DFT (r2SCAN) predicts that orthorhombic Y2GaSbO7 (Imma, orthorhombic) has a static dielectric constant κ of 19.7.
HSE06 + SOC gives holes in tetragonal SrAg2V4O12 (P4/nbm, tetragonal) (remark: The holes are so heavy that they may hop rather than move in bands, which the calculation assumes) a Seebeck coefficient S at T = 600 K and doping concentration 1e+18 cm⁻³ of 780 μV K⁻¹, a Seebeck coefficient S at T = 600 K and doping concentration 1e+19 cm⁻³ of 582 μV K⁻¹, a Seebeck coefficient S at T = 600 K and doping concentration 1e+20 cm⁻³ of 383 μV K⁻¹ and a Seebeck coefficient S at T = 600 K and doping concentration 1e+21 cm⁻³ of 184 μV K⁻¹.
HSE06 + SOC gives BiInTe (Pnma) a thermoelectric power of the undoped crystal at room temperature with density-of-states scattering of -522 μV K⁻¹, a thermoelectric power of the undoped crystal at 600 K with density-of-states scattering of -266 μV K⁻¹ and a thermoelectric power of the undoped crystal at 900 K with density-of-states scattering of -177 μV K⁻¹.
r²SCAN and r²SCAN+rVV10 gives orthorhombic BaLaAgTe3 (Cmcm, orthorhombic) a largest ω_LO among the polar modes of 163 cm-1.
DFT (r2SCAN) predicts that orthorhombic TiNi2Cu (Pmmn, orthorhombic) has a λ_e-ph of 0.23, a percentage of the electron-phonon coupling constant λ from the three lowest branches of 21 %, a critical temperature for superconductivity of 0.00 K, a superconducting Tc from anisotropic theory of 0.00 K, a phonon-enhanced Sommerfeld coefficient of 5.6 mJ/(K² mol of formula units) and a Fermi-level density of states g(E_F) summed over spin of 0.49 per eV per atom.
r²SCAN+U predicts that ZnCoCr4O8 (F-43m) has an average second-order on-site IFC of Zn atoms of 169 N/m, an average second-order on-site IFC of Co atoms of 194 N/m, an average second-order on-site IFC of Cr atoms of 380 N/m and an average second-order on-site IFC of O atoms of 245 N/m.
DFT (r2SCAN) predicts that rhombohedral CaTiF6 (calcium hexafluorotitanate) (R-3, rhombohedral) (remark: without LO-TO splitting) has a highest phonon wavenumber at q = 0 (without LO–TO splitting) of 645 cm-1.
DFT (r2SCAN) predicts that monoclinic K3VO2(SO4)2 (P21, monoclinic) has a powder SHG coefficient of 1.20 pm/V, a max. d_SHG (all polarizations parallel) of 2.44 pm/V and a Miller's delta of 0.502 pm/V.
r²SCAN + SOC predicts that cubic WO3 (tungstic oxide) (Im-3, cubic) (remark: The undoped crystal's own electrons and holes change the coefficient by 10 μV/K or more up to 10¹⁹ per cm³ at 900 K, and the second set's often at heavier doping and lower temperature too. Those values, of which some even have their sign reversed, hang on the gap, and on giving electrons and holes the same relaxation time. r2SCAN usually makes a gap too narrow. HSE06 gives these bands a gap of 1.89 eV) has a thermoelectric power of the undoped crystal at 600 K with density-of-states scattering of -865 μV K⁻¹ and a thermoelectric power of the undoped crystal at 900 K with density-of-states scattering of -583 μV K⁻¹.
DFT (r2SCAN) predicts that CeOs4P12 (Im-3) has a square root of the per-axis mean-square displacement (MSD) of Ce at 0 K of 0.038 Å, a square root of the per-axis mean-square displacement (MSD) of Os at 0 K of 0.024 Å and a square root of the per-axis mean-square displacement (MSD) of P at 0 K of 0.042 Å.
r²SCAN+rVV10 gives NbOI2 (C2) a highest lattice vibrational frequency of 876 cm-1, a frequency of the uppermost LO branch as q → 0 of 742 cm-1, a mean phonon frequency of 197 cm-1, a Debye temperature Θ_D based on the mean phonon frequency ⟨ω⟩ of 378 K, a largest gap in the phonon spectrum of 120 cm-1 and an energy of zero-point lattice vibrations of 36.6 meV atom⁻¹.
DFT (r2SCAN) gives cubic MgZnCo4S8 (F-43m, cubic) a static dielectric constant κ of 12.4.
r²SCAN+rVV10 predicts that monoclinic Cu(C4H4N2)(SCN) (P21, monoclinic) has a computed E_g^dir of 1.48 eV.
r²SCAN+rVV10 predicts that BaSrAuBi (F-43m) has a c_V(298 K) of 0.156 J g⁻¹ K⁻¹.
DFT (r2SCAN) gives Al (aluminum) a temperature coefficient of resistance (TCR) at room temperature of 0.40 % per K, a resistivity ρ at T = 77 K of 0.19 micro-ohm cm, a 8 nm wire resistivity at room temperature along the best of three axes of 9.1 micro-ohm cm, a current-weighted electron mean free path at room temperature of 27 nm, a τ_Drude (300 K) of 15 fs and an electron thermal conductivity k_e at room temperature (WF law) of 340 W m-1 K-1.
r²SCAN+U gives triclinic FeTi4(PO4)6 (P-1, triclinic) (for T = 600 K) a force from third-order IFCs as % of that from second-order IFCs at classical thermal displacements of 18, a percentage share of four-phonon interactions in the scattering of heat-conducting phonons of 27 and an off-diagonal contribution to lattice thermal conductivity in percent of 60.
r²SCAN + SOC predicts that electrons in NbO(AsO4) (P4/n) has a peak thermoelectric power factor per relaxation time at room temperature of 6.8 ×10¹⁰ W/(m K² s), a peak thermoelectric power factor per relaxation time at 600 K of 17 ×10¹⁰ W/(m K² s) and a peak thermoelectric power factor per relaxation time at 900 K of 22 ×10¹⁰ W/(m K² s).
DFT (r2SCAN) gives triclinic K2Mg(H2P2O7)2·2H2O (P-1, triclinic) a square root of the per-axis mean-square displacement (MSD) of K at 0 K of 0.070 Å, a square root of the per-axis mean-square displacement (MSD) of Mg at 0 K of 0.055 Å, a square root of the per-axis mean-square displacement (MSD) of H at 0 K of 0.130 Å, a square root of the per-axis mean-square displacement (MSD) of P at 0 K of 0.047 Å and a square root of the per-axis mean-square displacement (MSD) of O at 0 K of 0.067 Å.
DFT (r2SCAN) gives orthorhombic Ca3AlAs3 (Pnma, orthorhombic) an average second-order on-site IFC of Ca atoms of 74 N/m, an average second-order on-site IFC of Al atoms of 128 N/m and an average second-order on-site IFC of As atoms of 107 N/m.
r²SCAN+rVV10 predicts that trigonal Cu3P2S8 (P-3m1, trigonal) (remark: without LO-TO splitting) has a highest phonon wavenumber at q = 0 (without LO–TO splitting) of 616 cm-1.
DFT (r2SCAN) predicts that anatase (titania) (for T = 300 K) has a lattice thermal conductivity (κ_l) along [100] of 12 W m-1 K-1, a κ_ph ∥ b of 12 W m-1 K-1 and a lattice thermal conductivity κ_l in the c direction of 5.8 W m-1 K-1. When TiO2 (I41/amd) is measured, the thermal conductivity is 13.9 W/(m K) (film, 345 nm, in the basal plane, 295 K, beam-offset time-domain thermoreflectance) and the thermal conductivity is 4.3 W/(m K) (film, 345 nm, along c, 295 K, time-domain thermoreflectance).
DFT (r2SCAN) gives orthorhombic SrZn(AsO4)(OH) (P212121, orthorhombic) (remark: signs depend on the cell's orientation) a piezoelectric strain tensor component d14 of -7.7 pC/N, a piezoelectric strain tensor component d25 of -2.4 pC/N and a piezoelectric strain tensor component d36 of -4.0 pC/N.
DFT (r2SCAN) gives fergusonite-type neodymium tantalate a phonon contribution to the Helmholtz free energy (T = 50 K) of 65 meV atom⁻¹, a phonon contribution to the Helmholtz free energy (T = 100 K) of 64 meV atom⁻¹, a phonon contribution to the Helmholtz free energy (T = 200 K) of 53 meV atom⁻¹, a phonon contribution to the Helmholtz free energy (T = 298 K) of 36 meV atom⁻¹, a phonon contribution to the Helmholtz free energy (T = 600 K) of -55 meV atom⁻¹ and a phonon contribution to the Helmholtz free energy (T = 1000 K) of -230 meV atom⁻¹.
DFT (r2SCAN) predicts that tetragonal AgGaGeO4 (I-4, tetragonal) (for T = 600 K) has a lattice thermal conductivity κ_L of an individual 100 nm crystallite along the a axis of 1.2 W m-1 K-1, an intragranular κ_lat along the b axis (grain size 100 nm) of 1.2 W m-1 K-1 and an intragrain lattice thermal conductivity along c for a grain size of 100 nm of 0.95 W m-1 K-1.